DFT results

According to HSE06 hybrid DFT, dicadmium stannate [#12] has a calculated E_gap of 1.95 eV. According to HSE06 hybrid DFT, PtNi3Cu2Al4 [#156] has a calculated E_gap of 0.00 eV. At the HSE06 hybrid DFT level, the (11-20) surface plane of InGaP2 [#166] (6.0 Å film) shows a calculated E_gap of 0.59 eV. When bulk Ga0.5In0.5P (alloy, F-43m) is measured, the band gap is 1.98 eV. At the HSE06 hybrid DFT level, the (1 1 0) surface plane of Ti2NbIn [#123] (9.4 Å film) shows a calculated E_gap of 0.00 eV. According to HSE06 hybrid DFT, MoVC2 [#164] has a calculated E_gap of 0.00 eV. According to HISS, a (110) film of MgScRhPd (about 11 Å thick, with Ag for the outermost Mg) has a calculated E_gap of 0.00 eV. According to r2SCAN meta-GGA, the (1 1 0) surface plane of RhBi4 [#125] (13.3 Å film) has a calculated E_gap of 0.00 eV. As measured, bulk RhBi4 (hexagonal) has a band gap of 0 eV (a metal, no gap). According to HSE06 hybrid DFT, the (1 0 0) surface plane of Hf2Ge [#140] (6.5 Å film) has a calculated E_gap of 0.00 eV. Experiment gives bulk Hf2Ge (I4/mcm) a band gap of 0 eV (metallic, no gap). According to HSE06 hybrid DFT, the (11-20) surface of BaSrTe2 [R3m] (11.7 Å film) has a calculated E_gap of 2.56 eV. At the HSE06 hybrid DFT level, Mn2Rh3Ge [Cmmm] shows a calculated E_gap of 0.00 eV. According to HSE03, BaCu2O2 [#141] has a calculated E_gap of 2.44 eV. At the HSE06+D3 level, a sheet of SnGeSe4 [C2/c] (2 layers) shows a calculated E_gap of 0.93 eV. According to HSE06 hybrid DFT, CuNi2GeO6 [R3] (remark: doubtful) has a calculated E_gap of 0.00 eV. According to DFT-LDA, YPt2Al [P63/mmc] has a calculated E_gap of 0.00 eV. According to PBEsol+SOC, the (10-10) surface plane of ScTiNi [#189] (3.6 Å film) has a calculated E_gap of 0.00 eV. At the HSE06 hybrid DFT level, an isolated sheet of CaSn2Br6 [#12] (3 layers) shows a calculated E_gap of 3.22 eV. At the HISS level, the (0 0 1) surface plane of BaCu2HfSe4 [#23] (8.5 Å film) shows a calculated E_gap of 3.45 eV. At the r2SCAN-L level, InGaSe2 [#44] shows a calculated E_gap of 0.97 eV. At the PBEsol+DMFT level, the (1 0 0) surface plane of LaNiSiN [#129] (3.8 Å film) shows a calculated E_gap of 0.00 eV. At the r2SCAN meta-GGA level, Ca2LaRh [#63] shows a calculated E_gap of 0.00 eV. According to HSE06 hybrid DFT, the (1 0 0) surface plane of BaNiGa3 [#107] (11.0 Å film) has a calculated E_gap of 0.00 eV. At the HSE06 hybrid DFT level, the (110) surface of Fe4Pt4Ni [I4/mmm] (11.4 Å film) shows a calculated E_gap of 0.00 eV. At the HISS level, the (1 0 1) surface plane of La3Ta2N6 [#139] (7.9 Å film) shows a calculated E_gap of 0.31 eV. According to rVV10, NbReS4 [#2] has a calculated E_gap of 0.00 eV. In experiments on NbReS4 (alloy, P-6m2), the optical gap is 1.03 eV (1 layer, FTIR absorption onset). According to HSE06 hybrid DFT, Sc3Ga4Ge2 [#189] has a calculated E_gap of 0.00 eV. At the r2SCAN+D3(BJ) level, the (0 0 1) surface plane of theta-CuGa2 (17.3 Å film) shows a calculated E_gap of 0.00 eV. At the HSE12s level, IrNi5Zn6 [#65] shows a calculated E_gap of 0.00 eV. At the HSE06 hybrid DFT level, the (0 1 0) surface plane of barium metavanadate [#12] (7.5 Å film) shows a calculated E_gap of 4.58 eV. At the mBEEF level, the (100) surface of Pt4CuGa [C2/m] (11.0 Å film) shows a calculated E_gap of 0.00 eV. According to HISS, the (1 1 0) surface plane of NaBi3O4Br2 [#38] (7.8 Å film) has a calculated E_gap of 3.69 eV. At the DFT (PBEsol) level, Sc2ZrPd [#123] shows a calculated E_gap of 0.00 eV. According to HSE06 hybrid DFT, a (110) thin film of BaPdGa (about 10 Å thick (on the ordered crystal's own axes), with La for the outermost Ba) has a calculated E_gap of 0.00 eV.